Calculated properties

With r2SCAN+U+rVV10, we obtain for PbTi4Ge6MoF32 (Pm) an E_form of -2.84 eV atom⁻¹.

With r²SCAN, we obtain for BaIrZn (P6_3/mmc) an E_form of -0.25 eV atom⁻¹.

With r²SCAN, we obtain for Cu3WSbSe3 (R3m) an E_form of -0.22 eV atom⁻¹.

With r²SCAN, we obtain for RhZnAl2 (P-3m1) an E_form of -0.65 eV atom⁻¹.

With r2SCAN+U, we obtain for GaCrO4 (Cmcm) an E_form of -1.83 eV atom⁻¹.

Calculations on K3Sr5Ge4Ta4O24 (P-6m2) with r²SCAN yield an E_form of -2.71 eV atom⁻¹.

Calculations on Al2TaVN4 (Pmmn) with r²SCAN yield an E_form of -1.38 eV atom⁻¹.

With r2SCAN+rVV10, we obtain for K2Y2Zr3Pt4Sn3Te4 (I-4m2) an E_form of -1.22 eV atom⁻¹.

Calculations on Ni2CuH3 (I4/mmm) with r²SCAN yield an E_form of 0.05 eV atom⁻¹.

With r2SCAN+rVV10, we obtain for HfNb3Se2 (Cm) an E_form of -0.75 eV atom⁻¹.

With r²SCAN, we obtain for BeGa23Nb5PO48 (Cm) an E_form of -2.22 eV atom⁻¹.

Calculations on Hf3O5(TeO3) (P-3) with r²SCAN yield an E_form of -3.09 eV atom⁻¹.

Calculations on Ca2Y7Pd6 (R3) with r²SCAN yield an E_form of -0.70 eV atom⁻¹.

With r²SCAN, we obtain for Ba2TaNbO5N (P4/nmm) an E_form of -2.89 eV atom⁻¹.

Calculations on Ru4ZnGeSi3 (Cmcm) with r²SCAN yield an E_form of -0.44 eV atom⁻¹.

With r2SCAN+rVV10, we obtain for Ba4Hf3O8(O2)2 (C2/m) an E_form of -3.21 eV atom⁻¹.

Calculations on Pd2Sc23Ga7O48 (P1) with HSE06 yield an E_form of -3.11 eV atom⁻¹.

Calculations on MgMnSc4S8 (F-43m) with r²SCAN yield an E_form of -1.99 eV atom⁻¹.

With r²SCAN, we obtain for MoBe2 (Fd-3m) an E_form of -0.33 eV atom⁻¹.

Calculations on LuSeCl (Pmmn) with r2SCAN+D4 yield an E_form of -2.32 eV atom⁻¹.

With HSE06, we obtain for ordered In0.5Al0.5Cl2 (Pnna) an E_form of -1.48 eV atom⁻¹.

With r²SCAN, we obtain for NbBe3 (P6_3/mmc) an E_form of -0.17 eV atom⁻¹.

Calculations on ordered Na3Sb0.5P0.5 (I4_1/amd) with r2SCAN+rVV10 yield an E_form of -0.49 eV atom⁻¹.

With r²SCAN, we obtain for Mg6Pd (Cmcm) an E_form of -0.24 eV atom⁻¹. In the lab, Mg6Pd (Mg6Pd intermetallic, F-43m) shows a formation enthalpy of -189 kJ/mol (solution calorimetry in liquid Sn).

With r²SCAN, we obtain for BaTi30Mo6N39 (P-31m) an E_form of -1.61 eV atom⁻¹.

With r2SCAN+rVV10, we obtain for La3Pd3Bi4 (I-43d) an E_form of -0.97 eV atom⁻¹.

Calculations on reidite (ZrSiO4) (I41/a) with HSE06 yield an E_form of -3.21 eV atom⁻¹. Experiment gives ZrSiO4 (phase not stated) a formation enthalpy of -2033.4 kJ/mol (298 K).

Calculations on TmRu (Pm-3m) with r²SCAN yield an E_form of -0.48 eV atom⁻¹.

With r²SCAN, we obtain for In4Al5As9 (I-4m2) an E_form of -0.51 eV atom⁻¹.

Calculations on Pt3Si (Pm-3m) with r²SCAN yield an E_form of -0.48 eV atom⁻¹. As measured, Pt3Si (phase not stated) has a formation enthalpy of -211 kJ/mol (298 K).

With r2SCAN+rVV10, we obtain for Rb2Si4O9 (P31m) an E_form of -2.83 eV atom⁻¹. In experiments on Rb2Si4O9 (phase not stated), the formation enthalpy is -1030 kcal/mol (298 K).

With r2SCAN+U, we obtain for Ba2MgCrO6 (Fm-3m) an E_form of -2.57 eV atom⁻¹.